Calculated properties

| compound | space group | functional | remark | result | experiment |
|---|---|---|---|---|---|
| tetragonal CsHfTa₁₆Bi₂ | #99 | r2SCAN+rVV10 | - | total magnetic moment per atom 0.0 μ_B/atom | - |
| Cu11O12 | P-1 | r2SCAN+U+rVV10 | - | V/N 11 Å^3/atom | - |
| orthorhombic Hf₄TlGaPbN₂(010) surface | #31 | DFT (r2SCAN) | - | WF 4.4 eV | - |
| trigonal barium silicide | - | r2SCAN+rVV10 | - | compression modulus 57 GPa | BaSi2 (Pnma): bulk modulus 27.94 GPa (powder, high-pressure X-ray diffraction) |
| orthorhombic Ac₂HfO₅ | #62 | DFT (r2SCAN) | - | theoretical density 8.81 g/cm3; cohesive energy 7.16 eV/atom | - |
| orthorhombic CuAu₂TaTe₄(001) surface | #28 | r2SCAN+rVV10 | may be polar | specific surface energy 0.5 J m⁻² | - |
| cubic Li₂NiGe | #216 | hybrid DFT (HSE06) | - | theoretical band gap Eg 0.0 eV | - |
| monoclinic Pt₂GaGeSe₈ | #10 | r2SCAN+D4 | - | theoretical density 7.60 g/cm3; energy relative to competing phases 55 meV per atom; DOS at the Fermi level 0.34 per eV per atom | - |
| Tl2WO4 | P-3m1 | hybrid DFT (HSE06) | - | theoretical lowest direct bandgap 4.41 eV; bandgap calculated with spin–orbit coupling (SOC) 4.00 eV | - |
| orthorhombic Y₃O₄F | #36 | derived from the study of a defect (r2SCAN, against HSE06's band edges), and from the study of self-trapping (r2SCAN, with the carrier's self-interaction removed) | - | energy cost of replacing a hole with a proton -1.63 eV | - |
| monoclinic W₁₀Sb₃Se₁₇ | #6 | r2SCAN+rVV10 | - | V/N 21 Å^3/atom | - |
| orthorhombic magnesium orthovanadate (Mg₃V₂O₈) | #64 | DFT (PBEsol) | - | formation energy -2.6 eV/atom | - |